How well do first-principles methods describe HfIr3B4 (P63/m)?

### Lattice constant a
| source | value | notes |
|---|---|---|
| DFT-r2SCAN | 7.581 Å | calculated |
| lab | 7.548 Å | diffraction |

### Lattice constant c
| source | value | notes |
|---|---|---|
| DFT-r2SCAN | 3.507 Å | calculated |
| lab | 3.487 Å | diffraction |

### Volume
| source | value | notes |
|---|---|---|
| DFT-r2SCAN | 10.91 Å³/atom | calculated |
| DFT-PBEsol | 10.75 Å³/atom | calculated |
| DFT-PBE | 11.04 Å³/atom | calculated |
| lab | 10.75 Å³/atom | diffraction |